DFT-r2SCAN run on chalcopyrite AgGaSe2 (I-42d), Cd substituting for Ga, 1 in 10 finished: lattice parameter a = 6.012 Å, c = 11.12 Å, mean dopant–neighbour distance over the 4 closest atoms = 2.622 Å, volume change per atom = 0.960 %
DFT (LDA) run on cubic TiIrCoSi (110) (F-43m), thickness t = 8.3 Å (remark: not the ground state) finished: workfunction = 4.7 eV
DFT-HSE06 run on orthorhombic Pb2SeTe (Pmn21) finished: calculated band gap Eg = 1.0 eV; vs measured: PbSe0.5Te0.5 (alloy, Fm-3m): band gap = 0.3 eV (300 K, optical gap)
HSEsol+SOC run on hexagonal Ti6Bi2P (10-10) (P-62m), thickness t = 12.5 Å (remark: doubtful: it includes the strain energy of another functional's geometry) finished: E_surf = 1.3 J/m2
SevenNet-l3i5 (machine-learned potential) run on trigonal Zr6RuBi2 (P31m), point defect Va_Bi^{×}, 27-atom supercell, referenced to the pure elements finished: energy of formation = 2.4 eV
DFT-r2SCAN run on Ru4Al3B2 (P4/mmm), neutral C interstitial, 36-atom cell, from the pure elements finished: energy of formation = 2.8 eV
DFT-r2SCAN run on tetragonal Cr8Rh (101) (I4/mmm), thickness t = 5.4 Å finished: mean density of states in a window of roughly ±0.2 eV centred on EF = 0.977 states/eV per atom
mBEEF run on Ni2MnFe (P4/mmm) finished: magnetic moment per atom = 1.9 Bohr magnetons per atom
HSE12s run on tetragonal Cu2MoSe4 (I-42m), isolated sheet, 1-layer (remark: doubtful: the run may have ended in a false, metastable or unconverged electronic or spin state) finished: conduction band minimum below the vacuum level = 4.3 eV
DFT (LDA) run on monoclinic NiAu2Sn4 (C2/m) finished: mean density of states in a window of roughly ±0.2 eV centred on EF = 0.384 states/eV per atom
DFT-HSE06 run on monoclinic niobium diphosphide (010) (C2/m), thickness t = 8.1 Å (remark: doubtful: it includes the strain energy of another functional's geometry) finished: E_surf = 2.0 J/m2
MS-B86bl run on triclinic MoPt2SeS4Te (P1) (remark: doubtful: it includes the strain energy of another functional's geometry) finished: energy of mixing ΔE_mix (reference states: MoPt2Se5Te and MoPt2S5Te, both in space group Cm) = -2.321 meV atom⁻¹